Computed values

| compound | symmetry | system | functional | remark | result | experimental value |
|---|---|---|---|---|---|---|
| V2GaC | P63/mmc | - | r²SCAN | - | 300 K lattice-scattering resistivity in the basal plane 17.70 μΩ·cm; c-axis ρ<sub>e</sub>-ph at 300 K 42.66 μΩ·cm; total EPC strength λ 0.324; electron mean free path λ (300 K) 5.718 nm | - |
| In5AlP4Sb2 | P3m1 | +0.75% uniaxial strain along [1-100] | GGA-PBEsol | without LO-TO splitting | highest phonon wavenumber at q = 0 (without LO–TO splitting) 405 1/cm | - |
| trigonal GaAl<sub>2</sub>P<sub>3</sub> | P3m1 | - | r²SCAN | - | lowest optical-branch frequency at the BZ center (negative for an imaginary mode) 87.37 1/cm; orientation-averaged phonon thermal conductivity at 300 K 52.41 W/(m K); in-plane (⊥ c) lattice thermal conductivity at 300 K 60.16 W/(m K); κ<sub>L</sub>,c(300 K) 36.92 W/(m K); isotropic average of the lattice thermal conductivity tensor at 300 K in the absence of isotopic disorder 53.60 W/(m K) | - |
| MoRu | Pm-3m | - | HSE12 | - | calculated bandgap energy 0.00 eV | Mo0.5Ru0.5 (alloy): band gap = 0 eV (a metal, no gap) |
| Gd2YAg2Al | I4mm | - | GGA-PBEsol | - | total magnetic moment per atom 2.39 μB/atom | - |
| Ga6AlBi7 | No. 160 | at the lattice parameters of Ga6AlSb7 | r²SCAN | - | average nearest-neighbor distance 2.658 angstrom; ⟨d<sub>NN</sub>⟩ (Bi site, 4-fold coordination) 2.659 angstrom | - |
| V6Mo3MnCr2 | Cmmm | -1.2% uniaxial strain along [010] | PET-OMat-S (machine-learned potential) | - | lowest optical-branch frequency at the BZ center (negative for an imaginary mode) 148.1 1/cm | - |
| Pb4Te2Br3Cl | Cm | - | rVV10 | - | compression modulus 24 GPa | - |
| trigonal LiSnP | P3m1 | - | r2SCAN+rVV10 | - | hole effective mass m<sub>h</sub>* harmonically averaged over directions 0.421 m0 | - |
| orthorhombic MoZr<sub>2</sub>TiN<sub>4</sub> | Pmm2 | - | mBEEF | - | N(E) within ~0.2 eV of E<sub>F</sub> 0.399 states/eV per atom | - |
| monoclinic Cu<sub>2</sub>InAlS<sub>2</sub>Se<sub>2</sub> | C2 | - | GGA-PBEsol | without LO-TO splitting | highest phonon wavenumber at q = 0 (without LO–TO splitting) 405 1/cm | - |
| triclinic Cd<sub>4</sub>Al<sub>3</sub>GaAs<sub>4</sub>O<sub>4</sub> | P1 | - | r²SCAN | - | hole effective mass m<sub>h</sub>* harmonically averaged over directions 0.597 m0 | - |
| monoclinic C<sub>6</sub>N<sub>4</sub> | P2<sub>1</sub>/c | pressurized to 1 GPa | r2SCAN+D3(BJ) | - | unit cell dimension a 6.711 angstrom; cell length b 5.860 angstrom; c-axis lattice parameter 9.199 angstrom; D<sub>calc</sub> 1.524 g/cc; average nearest-neighbor distance 1.195 angstrom; minimum distance from C to its nearest neighbors 1.152 angstrom | C6N4 (P21/c): b = 6.214 Å (295 K, diffraction, on the paper's own axes) |
| orthorhombic GaN | Cmc2<sub>1</sub> | - | HSE06+BSE | - | n at 589 nm including e–h interaction 2.415 | GaN (wurtzite, P63mc): refractive index = 2.29 (at 1240 nm) |
| cubic PbSiO<sub>3</sub> | Pm-3m | - | MACE-MPA-0 (machine-learned potential) | - | heat of formation -1.88 eV per atom | PbSiO3 (alamosite, P2/c): formation enthalpy = -273.83 kcal/mol |
| CsRb2Na3As2 | R-3m | - | GGA-PBEsol | doubtful: the cell and its end members may not have kept one structure | formation energy referenced to the R-3m phases of Cs<sub>3</sub>Na<sub>3</sub>As<sub>2</sub> and Rb<sub>3</sub>Na<sub>3</sub>As<sub>2</sub> -9.237 meV per atom | - |
| trigonal In<sub>5</sub>AlAs<sub>6</sub> | P3m1 | uniaxial ε_[1-100] = -2.25%, ε<sub>⊥</sub> = 0 | GGA-PBEsol | - | strain energy E<sub>s</sub> 4.067 meV per atom; uniaxial tensile stress (negative in compression) -2.192 GPa | - |
| SrMn2Sb2 | P-3m1 | - | HISS | not the ground state; doubtful: it relaxed to a cell whose proportions differ from the given one's by over 8% | calculated bandgap energy 0.37 eV | - |
| tetragonal Ge<sub>5</sub>C<sub>3</sub> | P-4m2 | - | HSE | - | calculated bandgap energy 0.00 eV | - |
| rock-salt SrO | - | uniaxially strained by +0.5% along [110] | LDA | - | average volume per atom 16.4 Å^3/atom | unstrained SrO (Fm-3m): volume = 17.18 Å³/atom (diffraction) |
| tetragonal Zr<sub>2</sub>Ga | I4/mcm | - | HSE | - | heat of formation -0.52 eV per atom | formation enthalpy = -160 kJ/mol (give or take 0.022, by direct synthesis calorimetry) |
| GdSnAl3 | I4mm | on the lattice of GdGaAl3 | r²SCAN | - | calculated bandgap energy 0.00 eV | - |
| rhombohedral CaY<sub>2</sub>TiO<sub>6</sub> | R3 | - | AM05 | - | electron effective mass m* 4.04 m0 | - |
| hexagonal LiTaO<sub>2</sub> | P6<sub>3</sub>/mmc | - | GGA-PBEsol | - | single-crystal elastic constant C13 46.43 GPa; single-crystal elastic constant C33 254.8 GPa; single-crystal elastic constant C44 63.36 GPa; Poisson's ratio from the Hill-averaged bulk and shear moduli 0.228; polycrystalline longitudinal elastic wave velocity v<sub>l</sub> 5.770 km/s; aggregate shear-wave velocity V<sub>S</sub> 3.427 km/s | - |